First-principles data

trigonal Pb3Sn3SSe5 (P3m1), Bi_{Sn} (site 2 of 3), 1 in 12 / hybrid DFT (HSE06) / computed widest gap near the Fermi level 0.232 eV / computed gap between filled and empty levels 0.000 eV
ε-indium(II) selenide, Co_{In} (site 2 of 2), 1 in 16 / r²SCAN+rVV10 / computed widest gap near the Fermi level 0.240 eV / computed gap between filled and empty levels 0.062 eV; vs lab value: undoped InSe (P-6m2): band gap = 1.31 eV (4 K, near-band-edge photoluminescence peak)
α-plumbous oxide (P4/nmm) / RS-DDH / computed widest gap near the Fermi level 2.072 eV / computed gap between filled and empty levels 2.072 eV; vs lab value: band gap = 1.9 eV (litharge (α, tetragonal))
hexagonal YGaO3 (P63cm), Cu_{Ga}, 1 in 6 / DFT (r2SCAN) / computed widest gap near the Fermi level 2.556 eV / computed gap between filled and empty levels 1.011 eV
rhombohedral Ba2LaTaO6 (R-3), Sc_{Ta}, 1 in 4 / DFT (PBEsol) / computed widest gap near the Fermi level 3.481 eV / computed gap between filled and empty levels 0.000 eV
trigonal Hf3S4Se2 (P31m), neutral V_{S} (site 1 of 2), 27-atom cell / r²SCAN+D3(BJ) / computed widest gap near the Fermi level 1.453 eV / computed gap between filled and empty levels 0.000 eV
rhombohedral MnBi2GeS6 (R3) / HISS (remark: not the ground state) / computed widest gap near the Fermi level 0.959 eV / computed gap between filled and empty levels 0.136 eV / largest spin moment on one atom 4.296 μB
defect chalcopyrite cadmium aluminum selenide, Ga_{Al} (site 1 of 2), 1 in 10 / HSE06@PBE / computed widest gap near the Fermi level 2.913 eV / computed gap between filled and empty levels 2.913 eV; vs lab value: undoped CdAl2Se4 (I-4): band gap = 3.08 eV (13 K, optical energy gap)
orthorhombic Cd4SSe3 (Pmm2) / vdW-DF2 / computed widest gap near the Fermi level 0.397 eV / computed gap between filled and empty levels 0.397 eV
Pb3CdSnS5 (Cm), neutral Pb vacancy (site 2 of 3), 30-atom cell / ωB97X / computed widest gap near the Fermi level 5.132 eV / computed gap between filled and empty levels 5.132 eV
monoclinic In5Ga2P4As3 (Cm), Pb_{In} (site 5 of 5), 1 in 10 / hybrid DFT (HSE06) / computed widest gap near the Fermi level 0.516 eV / computed gap between filled and empty levels 0.000 eV
Mo2SSe3 (Pmm2) / LAK / computed widest gap near the Fermi level 0.914 eV / computed gap between filled and empty levels 0.914 eV
orthorhombic WMo3Se4Te4 (Pmm2), neutral V_{Se} (next to 3 Mo), 24-atom cell / RS-DDH / computed widest gap near the Fermi level 0.479 eV / computed gap between filled and empty levels 0.479 eV
cubic zirconium pyrovanadate (Pa-3), W_{Zr}, 1 in 4 / PBEsol+U (remark: doubtful) / computed widest gap near the Fermi level 2.279 eV; vs lab value: undoped ZrV2O7 (Pa-3): optical gap = 2.05 eV (ceramic, 298 K, UV-vis absorption)
trigonal Pb6S2Se3Te (P-3m1), neutral V_{S}, 36-atom cell / hybrid DFT (HSE06) / computed widest gap near the Fermi level 0.499 eV / computed gap between filled and empty levels 0.499 eV
rhombohedral Sc2Zn2O5 (R3m), Y_{Sc} (5-fold site), 1 in 8 / GW (G0W0@r²SCAN) / computed widest gap near the Fermi level 4.018 eV / computed gap between filled and empty levels 4.018 eV
triclinic Sb4S3Te3 (P1) / hybrid DFT (HSE06) / computed widest gap near the Fermi level 1.377 eV / computed gap between filled and empty levels 1.377 eV
monoclinic Cu2CdSiS2Se2 (C2), As_{S}, 1 in 8 / DFT (PBEsol) / computed widest gap near the Fermi level 0.467 eV / computed gap between filled and empty levels 0.000 eV
trigonal Pb3SSeTe (P3m1), neutral V_{Te} (site 2 of 2), 36-atom cell / vdW-DF3-opt1 / computed widest gap near the Fermi level 0.415 eV / computed gap between filled and empty levels 0.415 eV
monoclinic CdAt2 (C2/m), In_{Cd}, 1 in 12 / HSE06+D3(BJ) / computed widest gap near the Fermi level 1.313 eV / computed gap between filled and empty levels 0.000 eV
monoclinic Sn4PtS9Se (Cm), Pb_{Sn} (site 4 of 4), 12.5% Pb / DD-RSH-CAM / computed widest gap near the Fermi level 1.696 eV / computed gap between filled and empty levels 1.696 eV
triclinic InGa6Sb7 (P1), neutral V_{Ga} (site 1 of 6), 28-atom cell / r²SCAN+D4 / computed widest gap near the Fermi level 0.340 eV / computed gap between filled and empty levels 0.000 eV
rhombohedral TiSn3S7Se (R3m), Al_{Sn}, 1 in 6 / hybrid DFT (HSE06) / computed widest gap near the Fermi level 0.996 eV / computed gap between filled and empty levels 0.000 eV
Ge2N2O (Cmc21) / evGW@r²SCAN / computed widest gap near the Fermi level 5.753 eV / computed gap between filled and empty levels 5.753 eV
orthorhombic TiGeO4 (Pmmm) / MGGAC / computed widest gap near the Fermi level 2.205 eV / computed gap between filled and empty levels 2.205 eV
CsCdVCl6 (P312), neutral Cl interstitial, 27-atom cell / hybrid DFT (HSE06) (remark: doubtful) / computed widest gap near the Fermi level 1.683 eV
chalcopyrite silver indium ditelluride / hybrid DFT (HSE06) / computed widest gap near the Fermi level 0.953 eV / computed gap between filled and empty levels 0.953 eV; vs lab value: band gap = 1.0 eV (approximate)
orthorhombic magnesium tetraboride (Pnma) / HSEsol / computed widest gap near the Fermi level 0.696 eV / computed gap between filled and empty levels 0.696 eV
orthorhombic LiScTi2O6 (Pmc21), neutral Ti_{Sc}, 40-atom cell / DD-r²SCANH / computed widest gap near the Fermi level 2.747 eV / computed gap between filled and empty levels 2.628 eV / net spin moment of the cell 1 μB / largest spin moment on one atom 0.885 μB
rhombohedral Al6Ge5 (R-3c), Ag_{Al}, 1 in 24 / hybrid DFT (HSE06) / computed widest gap near the Fermi level 0.438 eV / computed gap between filled and empty levels 0.000 eV
orthorhombic disilicon dinitride oxide (Cmc21), Mn_{Si}, 1 in 16 / HISS / computed widest gap near the Fermi level 2.993 eV / computed gap between filled and empty levels 2.993 eV / net spin moment of the cell 3 μB / largest spin moment on one atom 2.658 μB
monoclinic V2IrCoSi2 (Pm) / hybrid DFT (HSE06) / computed widest gap near the Fermi level 1.135 eV / computed gap between filled and empty levels 1.135 eV